Dy5Ga3 (I4/mcm): theory against experiment

### Volume
| source | value | notes |
|---|---|---|
| experiment | 25.39 Å³/atom | diffraction |
| experiment | 25.57 Å³/atom | diffraction |
| DFT-r2SCAN | 25.41 Å³/atom | calculated |